Within PET-OMat-S (machine-learned potential), Mn4VFeAl2 [P4/mmm, no. 123] is found to have a volume of 12.2 Å³ per atom.

Within rVV10, La2PbI2 [P-3m1, no. 164] is found to have a volume of 41.1 Å³ per atom.

Ba2Pd6GaAs [R-3m, no. 166] was studied in GGA-PBEsol, where its volume equals 21.3 Å³ per atom.

Within r²SCAN, Ti3Ag4 [I4/mmm] is found to have a volume of 16.9 Å³ per atom.

Within r²SCAN, ThSi2-type yttrium disilicide is found to have a volume of 19.2 Å³ per atom. When YSi2 (P6/mmm) is measured, the volume is 17.53 Å³/atom (diffraction).

Within r²SCAN, K2CdCl2Br2 [I4/mmm, no. 139] is found to have a volume of 31.7 Å³ per atom.

Pt6TeSe5 [R32] was studied in GGA-PBEsol, where its volume equals 18.8 Å³ per atom.

ordered Mo0.5W0.5Te2 [Pmn21, no. 31] was studied in rVV10, where its volume equals 26.9 Å³ per atom.

Ca3SO5 [Imm2, no. 44] was studied in MACE-MPA-0 (machine-learned potential), where its volume equals 15.0 Å³ per atom.

Within r2SCAN+rVV10, PbCdSn2S4 [Pm, no. 6] is found to have a volume of 24.0 Å³ per atom.

Within PET-OMat-S (machine-learned potential), Ti2WNi [Cmmm] is found to have a volume of 14.9 Å³ per atom.

Within MACE-MPA-0 (machine-learned potential), SrCaHgP2 [Cmc21, no. 36] is found to have a volume of 25.3 Å³ per atom.